DFT results

PBE predicts that a neutral missing N atom (site 1 of 6) in indium gallium nitride (In$_2$GaN$_3$) (P3m1) (36-atom cell, from the pure elements) (remark: doubtful: it includes the strain energy of another functional's geometry) has a formation energy of 0.9 eV.
PBE gives Mg2SnZnO4 (Cmmm) (remark: doubtful: it includes the strain energy of another functional's geometry) an E$_{mix}$ (ref. Mg$_3$ZnO$_4$ and Sn$_3$ZnO$_4$, both Cmmm) of 150.5 meV atom⁻¹.
PBE predicts that 1T-titanium(IV) selenide (P$\bar{3}$m1) (remark: doubtful: it includes the strain energy of another functional's geometry) has a formation enthalpy of -1.1 eV per atom.
revPBE gives the (010) facet of hafnium titanium silicide (HfTiSi$_2$) (P2$_1$/m) (3.7 Å film) a work function Φ of 4.1 eV.
PBE gives Bi replacing Pb (site 3 of 3) in lead zirconium titanium oxide (Pb$_3$ZrTi$_2$O$_9$) (P4mm) (1 in 6) (remark: doubtful: the moment doesn't fit the electron count, so bands are partly filled on this k-mesh) a calculated largest energy gap near the Fermi level of 1.887 eV and a calculated HOMO-LUMO energy gap ΔE$_{HL}$ of 0.000 eV.
PBE gives the (11$\bar{2}$0) facet of Au-Cu-Sn compound AuCuSn$_2$ (P$\bar{6}$m2) (4.3 Å film) a surface energy of 0.6 J/m^2.
rev-vdW-DF2 predicts that a sheet of orthorhombic germanium(II) sulfide (1 layer) has an ionization potential (IP) of 5.1 eV. In experiments on GeS (orthorhombic layered, Pnma), the ionisation energy is 5.74 eV (XPS).
SCAN gives Na$_2$LiN$_3$C$_3$O$_3$ (Cm) (remark: doubtful: it includes the strain energy of another functional's geometry) an E$_{mix}$ (ref. NaNCO and LiNCO, both R3m) of 7.004 meV atom⁻¹.